Simulation summary

[DFT-PBEsol] BiNbLi2O6 (R-3), -1% biaxial strain in the (11-20) plane: lowest optical phonon at the zone centre (negative if imaginary) = 113.3 cm⁻¹
[HSE06@PBE] MoSe2, 2D sheet, +2.25% biaxial strain in its plane: electron affinity = 3.89 eV
[DFT-PBEsol] CdGePSb (R3m): formation energy = 0.21 eV per atom
[DFT (LDA)] SnRbCsF6 (P-3m1), P-3m1 order with 100% unlike pairs: formation energy = -2.90 eV per atom
[DFT-PBEsol] Cu2Ga2S3Se (Pc): mean electron effective mass = 0.11 electron masses
[SevenNet-0 (machine-learned potential)] FeSi-type CoSi, on the lattice of CoGe: bulk modulus = 49 GPa [observed: unstrained CoSi (P213): bulk modulus 207 GPa]
[PBE+U] Mn6TbLiO8 (R3) (remark: 4f levels left out): calculated gap between filled and empty bands at the mesh's k-points, which can be wider than the band gap (0 if under 0.1 eV) = 0.77 eV
[PW91] Cu2LiNaSe2 (P4mm), -3% uniaxial strain along [001]: volume = 18.0 Å³ per atom
[DFT-r2SCAN] AlPN2 (P-6m2): density of states within about 0.2 eV of the Fermi level = 0.367 states/eV per atom, mean Fermi velocity = 5.143 10⁵ m/s
[DFT-PBE] Mo3ZnLa2O10 (I-4m2): formation energy = -2.24 eV per atom
[DFT-PBE] Ga2InP3 (Cm): hole mass (harmonic mean over directions) = 0.252 m_e
[DFT (LDA)] Ge2VSbS5 (P3m1) (remark: doubtful: it includes the strain energy of another functional's geometry): formation energy = -0.41 eV per atom
[optB88-vdW] WMoS4 (P-6m2), +3% biaxial strain in the (0001) plane, other dimensions held: mean electron effective mass = 0.62 electron masses
[PET-OMAD-S (machine-learned potential)] AlGa3As3Sb (Pmm2): volume = 24.2 Å³ per atom
[DFT-PBE] VTiSiGe (Pmm2), +1.2% biaxial strain in the (001) plane: longest distance from Ge to its first shell of neighbours = 2.838 Å, strain normal to the (001) plane = -1.284 %
[DFT-PBEsol] CuAl2 (P-3m1), +2.4% biaxial strain in the (0001) plane: density of states within about 0.2 eV of the Fermi level = 0.248 states/eV per atom
[DFT-PBEsol] Hg2Zn2As2BrCl (P3m1), on the lattice of Hg2Zn2P2BrCl: calculated band gap = 0.00 eV
[DFT-r2SCAN] Al2RhLi (Fm-3m), +2% biaxial strain in the (001) plane: volume = 13.8 Å³ per atom [observed: unstrained Al2RhLi (Fm-3m): volume 13.35 Å³/atom (diffraction)]
[DFT-PBE] Pd15Mn5B (P4mm): lattice constant a = 4.041 Å, lattice constant c = 19.22 Å
[DFT-HSE06] ZrTiCaSrO6 (F-43m): calculated band gap = 3.96 eV
[DFT-r2SCAN] Al8ZrBa (C2/m), +3.6% uniaxial strain along [010]: lattice constant a = 11.72 Å, lattice constant b = 4.747 Å, lattice constant c = 8.052 Å, density = 3.513 g/cm³, mean distance to the nearest neighbour = 2.706 Å, shortest distance from Al to its first shell of neighbours = 2.585 Å
[DFT-PBEsol] RhTe (Fm-3m): density of states within about 0.2 eV of the Fermi level = 0.786 states/eV per atom, energy relative to the P63/mmc structure = 265.6 meV/atom
[DFT-r2SCAN] NbSn2 (Fddd), +1.2% uniaxial strain along [001]: density of states within about 0.4 eV of the Fermi level = 0.485 states/eV per atom
[DFT-PBEsol] ordered Cd0.5Zn0.5Se (Pmc21): formation energy = -0.61 eV per atom